We ran r²SCAN+rVV10 on orthorhombic Ba3P3I2 (#62) and found that its atomic volume is 35 Å^3/atom. As measured, it has a volume of 35.46 Å³/atom (diffraction).
We ran DFT-r2SCAN on Ir-193 Mossbauer data on trigonal IrMgAgCl6 (#163) and found that its Ir isomer shift δ (vs. Ir metal) is -2.07 mm/s.
We ran r²SCAN+U on trigonal Co2CaF6 (#162) and found that its bulk modulus B_0 is 83 GPa.
When tetragonal Ni3Ca2P4 (#115) is calculated with DFT-r2SCAN, the unscreened Drude ħω_p is 4.01 eV, the lowest principal unscreened plasma frequency is 3.68 eV, the lowest plasmon excitation energy is 17.91 eV, the solar absorptance of an opaque sample is 50 %, the visible light transmission (VLT) through a 10 nm film is 41 % and the hyperbolic spectral bandwidth Δ(ħω) is 0.00 eV.